SrCrF4 (I4/mcm): calculated and measured properties

Lattice constant c: calculated: HSE06 hybrid DFT 10.91 Å | measured: 10.92 Å (diffraction)
Volume: calculated: r²SCAN+U 14.66 Å³/atom; r²SCAN+rVV10 14.43 Å³/atom; DFT (PBE) 15.26 Å³/atom; r²SCAN+U+rVV10 14.44 Å³/atom; HSE06 hybrid DFT 14.85 Å³/atom; r2SCAN meta-GGA 14.65 Å³/atom | measured: 14.64 Å³/atom (diffraction)
Lattice constant a: calculated: HSE06 hybrid DFT 5.719 Å | measured: 5.673 Å (diffraction)